Calculated properties

According to MACE-MPA-0+D3(BJ) (machine-learned potential), KLaSn$_2$O$_6$ (Imm2) has a lowest optical-branch frequency at the BZ center (negative for an imaginary mode) of -86.10 cm⁻¹.
At the DFT-r2SCAN level, L12 VIr$_3$ (-1.5% axial strain in the [001] direction) (remark: without LO-TO splitting) shows an ω$_{max}$(Γ) of 192 cm⁻¹.
At the DFT (LDA) level, LaSeBr (P4/nmm) shows a cell volume per atom of 26.1 Å^3/atom.
At the MACE-MPA-0 (machine-learned potential) level, NaCdPS$_4$ (I$\bar{4}$) shows a cell volume per atom of 26.9 Å^3/atom.
According to DFT-HSE06, La$_2$AsTe (R$\bar{3}$m) (+1% (11$\bar{2}$0) biaxial strain) has a DOS near E$_F$ (about ±0.2 eV) of 0.368 states/eV per atom, a mean Fermi velocity ⟨v$_F$⟩ of 6.358 10⁵ m/s, an energy relative to the unstrained structure of 2.343 meV atom⁻¹ and a mean in-plane stress (negative in compression) of 1.160 GPa.
According to RS-DDH, Cs$_2$KYCl$_6$ (Fm$\bar{3}$m) has a theoretical bandgap energy of 8.36 eV.
According to DFT-PBEsol, ordered Si$_{0.5}$Sn$_{0.5}$ (P6$_3$mc) (external pressure of 1 GPa) has a cell volume per atom of 26.5 Å^3/atom.
According to DFT-HSE06, FeGa$_2$Si (P6$_3$/mmc) (with the lattice vectors of FeAl$_2$Si) (remark: without LO-TO splitting) has an ω$_{max}$(Γ) of 383 cm⁻¹.
According to WC, NaAlSi (P4/nmm) has a cell volume per atom of 20.7 Å^3/atom. Measurements on NaAlSi (P4/nmm) find a volume of 21.03 Å³/atom (diffraction).
According to DFT-PBEsol, Ta$_2$RhRu (P4/mmm) (with the lattice vectors of Ta$_2$RhCo) has a DOS near E$_F$ (about ±0.2 eV) of 0.890 states/eV per atom, a mean Fermi velocity ⟨v$_F$⟩ of 4.525 10⁵ m/s, an intraband plasma frequency ω$_p$ (isotropic average) of 7.163 eV, a bare in-plane plasma frequency ω$_p$,ab of 7.635 eV, an unscreened plasma frequency along c of 6.112 eV and a directionally averaged resistivity–mean free path product of 5.813 10⁻¹⁶ Ω m².
According to DFT-PBEsol, trigonal MoNbTa2P4 (#156) has a B$_0$ of 216 GPa.
At the DFT-r2SCAN level, ordered Hf$_{0.5}$Ti$_{0.5}$Al (P4/mmm) (remark: without LO-TO splitting) shows an ω$_{max}$(Γ) of 317 cm⁻¹.